Computed values

Formula, Space group, System, expt., Method, Remark, Result
AgInPt6, P4/mmm, "(110) biaxial strain, ε = +2%", -, r2SCAN, -, "density of states within about 0.2 eV of the Fermi level 0.885 states/eV per atom; energy relative to the unstrained cell 11.17 meV/atom; mean in-plane stress, positive in tension 5.683 GPa"
CuNb, Cmcm, -, -, PBE, -, density of states within about 0.2 eV of the Fermi level 0.786 states/eV per atom
gamma′-AlCu3, -, "(010) biaxial strain, ε = +0.5%", -, PBE, -, "density of states within about 0.2 eV of the Fermi level 0.332 states/eV per atom; energy relative to the unstrained cell 0.273 meV/atom; mean in-plane stress, positive in tension 1.131 GPa"
NaTl-type LiCd, Fd-3m, -, -, r2SCAN, -, density of states within about 0.2 eV of the Fermi level 0.315 states/eV per atom; mean Fermi velocity 10.87 10⁵ m/s; shear modulus (Hill average) 18.58 GPa; Young's modulus (Hill average) 48.25 GPa; elastic constant C11 48.54 GPa; elastic constant C12 35.54 GPa
Au2InGaO4, C2/m, "-3% uniaxial strain along [001], other dimensions held", -, rVV10+SOC, -, density of states within about 0.2 eV of the Fermi level 0.125 states/eV per atom
Ca2HfO6Ru, C2/m, -, -, vdW-DF2, -, density of states within about 0.2 eV of the Fermi level 0.369 states/eV per atom; spin polarisation near the Fermi level -99.93 %; largest spin moment on one atom 1.375 μB
CGe2Hf2Sn, P3m1, -, -, PBE+SOC, -, density of states within about 0.2 eV of the Fermi level 0.509 states/eV per atom
CrHfW, Imma, -, -, PBE, -, density of states within about 0.2 eV of the Fermi level 0.528 states/eV per atom
zirconium trichloride, P63/mcm, -, -, LDA, "doubtful: the average over energy may be far from the value at the Fermi level itself, and can even change the other way", density of states within about 0.2 eV of the Fermi level 0.371 states/eV per atom
Co3Ge2S2, R-3m, -1.2% uniaxial strain along [0001], -, PBEsol, -, "density of states within about 0.2 eV of the Fermi level 0.602 states/eV per atom; spin polarisation near the Fermi level 16.61 %; largest spin moment on one atom 0.182 μB; energy relative to the unstrained cell 1.208 meV/atom; uniaxial stress, positive in tension -2.714 GPa"
ReS4W, P-6m2, -, -, MS2, -, density of states within about 0.2 eV of the Fermi level 0.578 states/eV per atom
C3HfMo2Nb3, P3m1, -, -, LDA, -, density of states within about 0.2 eV of the Fermi level 0.494 states/eV per atom
GeSi2C2Sn, P3m1, -, -, WC, -, density of states within about 0.2 eV of the Fermi level 0.133 states/eV per atom
SbTaBi2I2, P-6m2, -, -, rev-vdW-DF2, -, density of states within about 0.2 eV of the Fermi level 0.698 states/eV per atom
Ag2Cu5Mn3, P4/mmm, "(001) biaxial strain, ε = -0.8%", -, PBEsol, -, density of states within about 0.2 eV of the Fermi level 0.616 states/eV per atom; spin polarisation near the Fermi level -55.04 %; largest spin moment on one atom 3.406 μB
gupeiite (triiron silicide), -, under 10 GPa pressure, "Fe3Si (D0_3 (AlFe3 type), Fm-3m) at ambient pressure: ordered moment = 2.2 μB (for Fe, 0 K, C site)", PBE, -, "density of states within about 0.2 eV of the Fermi level 0.814 states/eV per atom; mean Fermi velocity 2.228 10⁵ m/s; spin polarisation near the Fermi level 5.68 %; largest spin moment on one atom 2.448 μB; Drude plasma energy (mean over directions) 3.815 eV; resistivity times mean free path, ρλ (mean over directions) 9.732 10⁻¹⁶ Ω m²"
B2CoPt, I-4m2, -, -, r2SCAN, -, density of states within about 0.2 eV of the Fermi level 0.264 states/eV per atom
GeBiGaS4, R3m, on the lattice of GeBiSbS4, -, LDA, doubtful, density of states within about 0.2 eV of the Fermi level 0.089 states/eV per atom
C5Hf2NbTi2, R3m, "+1.5% biaxial strain in (0001), no Poisson relaxation", -, PBE, -, "density of states within about 0.2 eV of the Fermi level 0.236 states/eV per atom; energy relative to the unstrained cell 9.501 meV/atom; mean in-plane stress, positive in tension 8.793 GPa"
LaMnSi2, Cmcm, -, "ordered moment = 2.07 μB (for Mn, 2 K, neutron powder diffraction)", PBEsol, -, density of states within about 0.2 eV of the Fermi level 0.441 states/eV per atom; spin polarisation near the Fermi level -19.21 %; largest spin moment on one atom 1.759 μB
MoTi, Cmmm, -, -, LDA, -, density of states within about 0.2 eV of the Fermi level 1.206 states/eV per atom; mean Fermi velocity 4.465 10⁵ m/s
Cu2In2Bi, P3m1, -, -, revPBE, -, density of states within about 0.2 eV of the Fermi level 0.394 states/eV per atom
As2Ni2Sr, I4/mmm, "(001) biaxial strain, ε = +2.4%", -, RPBE, -, "density of states within about 0.2 eV of the Fermi level 0.612 states/eV per atom; energy relative to the unstrained cell 6.967 meV/atom; mean in-plane stress, positive in tension 2.263 GPa"
Sb2SiZn, P3m1, [0001] axis strained uniaxially by +2.4%, -, PBE, -, "density of states within about 0.2 eV of the Fermi level 0.315 states/eV per atom; energy relative to the unstrained cell 4.150 meV/atom; uniaxial stress, positive in tension 1.938 GPa"
HfZr3CN3, Amm2, -3.6% uniaxial strain along [001], -, AM05, -, density of states within about 0.2 eV of the Fermi level 0.254 states/eV per atom
RuIrGeSi, P4mm, -1% biaxial strain in the (001) plane, -, LDA, -, density of states within about 0.2 eV of the Fermi level 0.417 states/eV per atom; mean Fermi velocity 5.661 10⁵ m/s
MnO4W, Cmmm, -, MnO4W (P2/c): ordered moment = 4.42 μB (for Mn), revPBE, -, density of states within about 0.2 eV of the Fermi level 0.283 states/eV per atom; spin polarisation near the Fermi level 50.92 %; largest spin moment on one atom 3.838 μB
NbTaC2, P4/mmm, -, -, LDA, -, density of states within about 0.2 eV of the Fermi level 0.339 states/eV per atom; mean Fermi velocity 8.544 10⁵ m/s
Al3Cu2, P-3m1, -, -, rSCAN, -, density of states within about 0.2 eV of the Fermi level 0.237 states/eV per atom
NO2RuSr, P4/mmm, -, -, r2SCAN, -, density of states within about 0.2 eV of the Fermi level 0.423 states/eV per atom; spin polarisation near the Fermi level -39.84 %; largest spin moment on one atom 0.621 μB
C4FeSc3, Immm, -, -, LDA, -, density of states within about 0.2 eV of the Fermi level 0.391 states/eV per atom; spin polarisation near the Fermi level -11.76 %; largest spin moment on one atom 0.500 μB
CuZn, Pm-3m, using the AuZn cell parameters, -, vdW-DF, -, density of states within about 0.2 eV of the Fermi level 0.292 states/eV per atom; mean Fermi velocity 12.72 10⁵ m/s